{"formula": "tetragonal GeHfO4", "sg": "P-42_1m", "xc": "RPBE", "theoretical bandgap energy [eV]": 2.7}
{"formula": "orthorhombic Al7N2P3As2", "sg": "Imm2", "case": "+3% axial strain in the [001] direction", "xc": "LDA", "remark": "doubtful: so small a gap may close between the k-points", "theoretical bandgap energy [eV]": 0.0}
{"formula": "Sc5AlN6", "sg": "C2/m", "xc": "HSE06", "theoretical bandgap energy [eV]": 1.2}
{"formula": "Sr2HfZrO6", "sg": "P4/mmm", "case": "at 8 GPa", "xc": "PBE0@PBE", "theoretical bandgap energy [eV]": 6.2}
{"formula": "zinc-blende BP", "case": "uniaxial [110] strain of -3%, laterally clamped", "xc": "PBEsol", "theoretical bandgap energy [eV]": 0.8, "measured": "unstrained BP (zinc blende, F-43m): band gap = 2.0 eV"}
{"formula": "trigonal ScInN2", "sg": "P3m1", "case": "(0001) biaxial strain, ε = -3%", "xc": "HSEsol", "theoretical bandgap energy [eV]": 2.4}
{"formula": "monoclinic SnGeSiN4", "sg": "Pm", "case": "-1% axial strain in the [100] direction", "xc": "PBEsol", "theoretical bandgap energy [eV]": 1.6}
{"formula": "sanmartinite (ZnWO4)", "xc": "HSE06@PBE", "theoretical bandgap energy [eV]": 4.6}
{"formula": "wurtzite HgTe", "xc": "PBE0", "remark": "doubtful: the k-mesh, or the interpolation on it, may be too coarse", "theoretical bandgap energy [eV]": 0.6, "measured": "HgTe (F-43m): band gap = 0 eV (a semimetal, at an unstated temperature)"}
{"formula": "BaSrHf2O6", "sg": "Imm2", "xc": "HSE06@PBE", "theoretical bandgap energy [eV]": 5.6}
{"formula": "orthorhombic CdAgCu", "sg": "Imma", "xc": "LDA", "theoretical bandgap energy [eV]": 0.0}
{"formula": "hexagonal Cs6NiCdO2", "sg": "P-6m2", "case": "(10-10) biaxial strain, ε = -1.5%", "xc": "r2SCAN", "theoretical bandgap energy [eV]": 0.0}
{"formula": "ZrTiSnSe6", "case": "two-dimensional crystal", "xc": "HSE06", "theoretical bandgap energy [eV]": 0.8}
{"formula": "hexagonal Al2SeS", "sg": "P6_3mc", "xc": "HSE06@PBE", "theoretical bandgap energy [eV]": 1.9}
{"formula": "CdZnS2", "sg": "P3m1", "xc": "GW (G0W0 from LDA)", "theoretical bandgap energy [eV]": 2.3}
{"formula": "tetragonal Hf3Ge2", "sg": "P4/mbm", "xc": "r2SCAN", "theoretical bandgap energy [eV]": 0.0, "measured": "band gap = 0 eV (metallic, no gap)"}
{"formula": "wurtzite GaN", "sg": "P6_3mc", "xc": "WC", "theoretical bandgap energy [eV]": 1.8, "measured": "band gap = 3.44 eV (2H, direct)"}
{"formula": "BaSnF4", "sg": "R-3m", "xc": "PBEsol", "theoretical bandgap energy [eV]": 3.6}
{"formula": "β-Sn3N4", "sg": "P6_3/m", "xc": "HSE06@PBE", "theoretical bandgap energy [eV]": 1.5, "measured": "Sn3N4 (γ, spinel, Fd-3m): band gap = 1.55 eV"}
{"formula": "CuAu-ordered Ga2SbAs", "sg": "P-4m2", "case": "applied [110]–[001] shear of +3.38%", "xc": "PBE", "theoretical bandgap energy [eV]": 0.0, "measured": "unstrained GaAs0.5Sb0.5 (alloy, F-43m): band gap = 0.81 eV"}
{"formula": "Cu2PBr", "sg": "P-6m2", "case": "at 6 GPa", "xc": "PBE+D3(BJ)", "theoretical bandgap energy [eV]": 0.0}
{"formula": "tetragonal Sr2PbO4", "sg": "I4/mmm", "case": "pressurized to 4 GPa", "xc": "HSE06@PBE", "theoretical bandgap energy [eV]": 2.7, "measured": "Sr2PbO4 (Pbam): optical gap = 1.75 eV (roughly, at room temperature, by diffuse reflectance, on a powder)"}
{"formula": "trigonal Ta2S3Se", "sg": "P3m1", "xc": "PBE+D3(BJ)", "theoretical bandgap energy [eV]": 0.0}
{"formula": "β-Ge3N4", "case": "+3% axial strain in the [0001] direction", "xc": "PBEsol0", "theoretical bandgap energy [eV]": 4.0}
{"formula": "rhombohedral PdCu2In3", "sg": "R3m", "case": "pressurized to 4 GPa", "xc": "r2SCAN", "theoretical bandgap energy [eV]": 0.0}
{"formula": "hexagonal PbZnSSe", "sg": "P-6m2", "xc": "PBE0", "theoretical bandgap energy [eV]": 1.8}
{"formula": "hexagonal Ge3Sn3N8", "sg": "P-6", "xc": "PBE", "theoretical bandgap energy [eV]": 0.8}
{"formula": "W4S7Te", "sg": "Cm", "case": "-0.8% uniaxial strain along [100]", "xc": "GFN1-xTB (tight binding)", "theoretical bandgap energy [eV]": 1.5}
{"formula": "Ruddlesden–Popper KLaTiO4", "case": "pressurized to 2.5 GPa", "xc": "B3LYP", "theoretical bandgap energy [eV]": 4.4, "measured": "KLaTiO4 (P4/nmm) at ambient pressure: band gap = 4.09 eV (powder)"}
{"formula": "orthorhombic W2MoSi6", "sg": "C222", "case": "+4.5% axial strain in the [100] direction", "xc": "MS2", "theoretical bandgap energy [eV]": 0.0}
{"formula": "In6WO12", "sg": "R-3", "case": "-0.75% biaxial strain in the (0001) plane", "xc": "HSE06@PBE", "theoretical bandgap energy [eV]": 3.8}
{"formula": "Ca2Mg2OF6", "sg": "Pmmn", "case": "+2% biaxial strain in the (001) plane", "xc": "r2SCAN", "theoretical bandgap energy [eV]": 5.2}